First-principles data

compound & symmetry & system & theory & remark & result & expt. \\
\hline
AlGa$_5$N$_6$ & Cmmm & (001) biaxial strain, ε = +1% & DFT-PBEsol & - & strain energy per atom 2.092 meV/atom; mean in-plane normal stress in the tension-positive convention 3.551 GPa & - \\
scheelite-type BaWO4 & I41/a & - & rMS-RPBEl & - & E$_{form}$ -2.50 eV/atom & formation enthalpy = -407.7 kcal/mol (298 K) \\
Sr$_4$CaSe$_3$S$_2$ & Cm & - & PET-OMat-S (machine-learned potential) & - & volume per atom 29.0 Å3/atom & - \\
orthorhombic palladium monosilicide & - & (100) biaxial strain, ε = -1.2% & DFT-r2SCAN & doubtful & strain energy per atom 3.772 meV/atom & - \\
Ag$_2$PdZr & I4/mmm & - & BEEF-vdW & - & frequency of the lowest Γ-point optical mode (negative values denote imaginary frequencies) 105.2 cm^-1 & - \\
TiZrBa$_2$Se$_6$ & Fm$\bar{3}$m & - & MACE-MPA-0 (machine-learned potential) & - & Voigt–Reuss–Hill shear modulus 23.04 GPa; VRH-averaged elastic modulus E 60.41 GPa; elastic stiffness constant C$_{11}$ 88.15 GPa; elastic stiffness constant C$_{12}$ 35.80 GPa; elastic stiffness constant C$_{44}$ 21.16 GPa; Poisson's ratio ν$_H$ in the Hill approximation 0.311 & - \\
SrSe$_3$ & P$\bar{4}$2$_1$m & - & PET-OMat-S (machine-learned potential) & - & E$_{form}$ -0.95 eV/atom & - \\
PbHgK$_2$O$_4$ & P2/m & - & DFT-r2SCAN & - & electron effective mass m* 0.35 m₀ & - \\
Sn$_3$Si$_2$Ge & Imm2 & (001) biaxial strain, ε = -0.5% & DFT-HSE06 & - & frequency of the lowest Γ-point optical mode (negative values denote imaginary frequencies) 65.21 cm^-1 & - \\
AgPd$_3$Ti$_2$ & P4mm & - & MACE-MPA-0 (machine-learned potential) & - & bulk modulus 144 GPa & - \\
ScHOSe & P21/m & on the lattice of YHOSe & DFT-r2SCAN & - & frequency of the lowest Γ-point optical mode (negative values denote imaginary frequencies) 76.80 cm^-1; orientationally averaged electronic relative permittivity ε$_r$,∞ 6.092; n$_{avg}$ (long-wavelength limit, mean over directions) 2.468 & - \\
AuNiAg$_4$ & P4/mmm & - & DFT-PBEsol & - & bulk modulus 141 GPa & - \\
Ba6NaCd2In3 & Immm & - & PET-OMAD-S (machine-learned potential) & without LO-TO splitting & maximum zone-center phonon frequency (no LO-TO splitting) 120 cm^-1 & - \\
Sr2PtGe & Amm2 & - & PET-OMAD-S (machine-learned potential) & - & E$_{form}$ -0.74 eV/atom & - \\
IrMo$_3$ & Pm$\bar{3}$n & - & DFT-r2SCAN & - & volume per atom 15.3 Å3/atom & - \\
HgNa$_2$Br$_3$Cl & Amm2 & - & BEEF-vdW & - & electron effective mass m* 0.47 m₀ & - \\
SbTe$_5$ & P2/m & - & DFT-HSE06 & - & E$_{form}$ 0.03 eV/atom & - \\
Sn3SiO8 & R-3 & - & PET-OMat-S (machine-learned potential) & - & bulk modulus 216 GPa & - \\
δ-gallium(II) selenide & P6$_3$mc & uniaxially strained by -2% along [1$\bar{1}$00] & r2SCAN+D3(BJ) & - & strain averaged over the two transverse directions 0.438 % & - \\
AuCl & I41/amd & -1.5% biaxial strain in the (001) plane & DFT-r2SCAN & - & a 6.805 Å; lattice constant c 8.734 Å; theoretical density 7.633 g/cm³; strain component in the direction normal to (001) 1.276 % & unstrained AuCl (I41/amd): a = 6.734, c = 8.674 Å (single crystal), density = 7.57 g/cm³ \\
Ba$_5$SSe$_4$ & Immm & - & DFT-r2SCAN & - & E$_{form}$ -2.39 eV/atom & - \\
BaZnGe & P63/mmc & - & DFT-HSE06 & - & frequency of the lowest Γ-point optical mode (negative values denote imaginary frequencies) 65.26 cm^-1 & - \\
V6WMo & P4/mmm & - & PET-OMAD-S (machine-learned potential) & - & volume per atom 13.5 Å3/atom & - \\
TaWSe3Te & P3m1 & -1.5% biaxial strain in the (0001) plane & rVV10 & - & N(E) within ~0.2 eV of E$_F$ 0.671 states/eV per atom; strain energy per atom 6.223 meV/atom; mean in-plane normal stress in the tension-positive convention -2.589 GPa & - \\
Sr2In2O5 & I-42m & - & DFT-r2SCAN & - & frequency of the lowest Γ-point optical mode (negative values denote imaginary frequencies) 129.2 cm^-1; orientationally averaged electronic relative permittivity ε$_r$,∞ 3.898; n$_{avg}$ (long-wavelength limit, mean over directions) 1.974; refractive index difference n$_e$ − n$_o$ 0.034 & - \\
BAl3N2As2 & P3m1 & - & DFT-PBEsol & - & N(E) within ~0.2 eV of E$_F$ 0.304 states/eV per atom & - \\
Be$_3$HgS$_2$Se$_2$ & Pmm2 & (001)-plane biaxial strain: +1.6%, cell clamped out of plane & DFT-PBEsol & without LO-TO splitting & maximum zone-center phonon frequency (no LO-TO splitting) 573 cm^-1 & - \\
KRb3Ag4Se4 & I4mm & +3.6% shear strain between [001] and [110] & DFT-PBEsol & - & calculated smallest valence-to-conduction band gap at the same k-point 0.404 eV & - \\
Cu$_2$NiTa & P4mm & - & MACE-MPA-0 (machine-learned potential) & doubtful: it relaxed to a cell whose proportions differ from the given one's by over 8% & bulk modulus 145 GPa & - \\
Cd$_3$MgS$_2$Se$_2$ & R3m & P = 4.5 GPa & DFT (LDA) & - & volume per atom 23.8 Å3/atom & - \\
Zr$_3$SeTe$_5$ & P3m1 & (0001) biaxial strain, ε = +1.6% & r2SCAN+D3(BJ) & without LO-TO splitting & maximum zone-center phonon frequency (no LO-TO splitting) 225 cm^-1 & - \\
Y$_5$Ge$_2$O$_{12}$ & C2/m & - & SOGGA & - & N(E) within ~0.4 eV of E$_F$ 0.642 states/eV per atom & - \\